DFT results

Task: estimate the DFT (PBE) result for rock-salt silver monochloride (space group Fm-3m) (under biaxial strain of +1.6% in the (111) plane).
Answer: lowest optical phonon at the zone centre (negative if imaginary) 81.60 cm⁻¹

Task: estimate the DFT (PBE) result for ScAlIn2O6 (space group R3) (-3% uniaxial strain along [0001]).
Answer: mean electron effective mass 0.32 m_e

Q: What does rSCAN give for cubic Laves phase yttrium dialuminide?
A: The density of states within about 0.2 eV of the Fermi level is 0.577 states/eV per atom.

Q: What does PET-OMat-S (machine-learned potential) give for Ti7NiSi8 (space group Cm) (at 8 GPa)?
A: The volume is 14.0 Å³/atom.

Task: estimate the DFT (PBE) result for δ3-molybdenum mononitride (biaxially strained by +2% in the (0001) plane, cell otherwise fixed).
Answer: mean in-plane stress, positive in tension 12.85 GPa

Task: estimate the MACE-MPA-0+D3(BJ) (machine-learned potential) result for Pb2HfTiO6 (space group P4mm).
Answer: volume 13.6 Å³/atom

Q: What does MACE-MPA-0 (machine-learned potential) give for La<sub>2</sub>RuAlO<sub>6</sub> (space group I4/m)?
A: The lowest optical phonon at the zone centre (negative if imaginary) is -96.39 cm⁻¹.

Q: What does optB88-vdW give for β-NiZn (space group Pm-3m)?
A: The volume is 12.1 Å³/atom.
Experimentally, it has a volume of 12.30 Å³/atom (diffraction).